Calculated properties

compound & space group & case & observed & method & volume [A^3/atom] \\
\hline
Au4Li12O11S & #38 & +1.5% axial strain in the [010] direction & - & DFT (PBEsol) & 11.2 \\
intermetallic Zr2PtNiSn2 & #160 & +3% axial strain in the [1-100] direction & - & PET-MAD-S 1.6 (machine-learned potential) & 20.6 \\
hafnium tantalum niobium carbide HfTa2NbC4 & #65 & +1.5% axial strain in the [100] direction & - & DFT (PBE) & 11.6 \\
HfPtSe3Te & #156 & (0001)-plane biaxial strain: +2% & - & PBE+D3(BJ) & 24.2 \\
rock-salt germanium(II) sulfide & #225 & under 5 GPa pressure & GeS (Pnma) at ambient pressure: volume = 20.54 Å³/atom (diffraction) & PET-OMat-S (machine-learned potential) & 18.8 \\
intermetallic Nb6PtPd & #123 & (110)-plane biaxial strain: -1% & - & PET-OMAD-S (machine-learned potential) & 16.7 \\
orthorhombic tungsten hemicarbide & - & (001)-plane biaxial strain: -2.4% & - & MACE-MPA-0 (machine-learned potential) & 12.4 \\
Pb2ZrTiO6 & P4mm & - & - & DFT (PBEsol) & 13.5 \\
yttrium scandium nitride YSc2N3 & #164 & -1% axial strain in the [0001] direction & - & r2SCAN meta-GGA & 12.4 \\
rock-salt YN & Fm-3m & +0.8% biaxial strain in the (001) plane & unstrained YN (Fm-3m): volume = 14.65 Å³/atom (diffraction) & r2SCAN meta-GGA & 14.8 \\
GaAlNP & Pmm2 & +1% biaxial strain in the (010) plane & - & DFT (PBE) & 15.7 \\
ordered Ga0.75Al0.25As0.75Sb0.25 & #8 & -0.8% axial strain in the [001] direction & - & DFT (PBEsol) & 24.1 \\
β-lithium aluminide & #227 & - & - & optB86b-vdW & 16.0 \\
Rb2S3 & Cmc21 & - & volume = 30.28 Å³/atom (diffraction) & SevenNet-l3i5+D3(BJ) (machine-learned potential) & 29.4 \\
ordered SnSe1.25S0.75 & #8 & +1.5% axial strain in the [001] direction & - & PBE+D3(BJ) & 24.8 \\
BrClH2Sr2 & #99 & - & - & PET-MAD-S 1.6+D3(BJ) (machine-learned potential) & 20.4 \\